Computed values

With r2SCAN, we obtain for CdInGaGeN4 (I-4) (-2% uniaxial strain along [100]) a calculated lowest direct bandgap of 0.986 eV.
Calculations on KSbTe2 (R3m, #160) (in the RbSbTe2 lattice) with PBE0 yield a calculated lowest direct bandgap of 2.284 eV.
Experiment gives BN (hexagonal (layered), P63/mmc) a smallest direct gap of 6.42 eV (film, 300 K, photocurrent excitation spectroscopy). Calculations on h-BN (-3.6% [1-100] uniaxial strain, lateral dimensions fixed) with GW (G₀W₀@PBE) yield a calculated lowest direct bandgap of 5.319 eV.
Calculations on LiAs3O8 (C2/m, #12) (under biaxial strain of +1.5% in the (001) plane) with GW (G₀W₀@HSE06) yield a calculated lowest direct bandgap of 4.369 eV.
Calculations on C7H7IO4 (P-1, #2) with LDA yield a calculated lowest direct bandgap of 2.324 eV.
Experiment gives AgGaSe2 (I-42d) a band gap of 1.8 eV (chalcopyrite, 298 K). Calculations on chalcopyrite AgGaSe2 (I-42d, #122) with revPBE0 yield a calculated lowest direct bandgap of 2.121 eV.
When ZnTe (cubic, F-43m) at ambient pressure is measured, the band gap is 2.25 eV (300 K). With PBE0, we obtain for ZnTe (Pnma, #62) (under 2 GPa pressure) a calculated lowest direct bandgap of 3.051 eV.
With HSE06, we obtain for Cd2Hg4S3Se3 (P3m1, #156) a calculated lowest direct bandgap of 0.414 eV and a hole conductivity effective mass (directional harmonic mean) of 0.163 mₑ.
With GW (G₀W₀@r²SCAN), we obtain for C14H4S12 (P2_1, #4) (-2.4% [100] uniaxial strain, lateral dimensions fixed) a calculated lowest direct bandgap of 2.920 eV.
Calculations on CuInSi2O6 (R3, #146) (under biaxial strain of +0.5% in the (0001) plane) with HSE06 yield a calculated lowest direct bandgap of 2.424 eV, an elastic strain energy of 0.649 meV/atom and a mean in-plane stress σ∥ (positive = tensile) of 2.479 GPa.
With HSE12s, we obtain for SO2 (Aea2, #41) (under 1.5 GPa pressure) a calculated lowest direct bandgap of 5.220 eV and a hole conductivity effective mass (directional harmonic mean) of 1.655 mₑ.
Calculations on C2H6IBi (Pbca) with rVV10 yield a calculated lowest direct bandgap of 2.508 eV.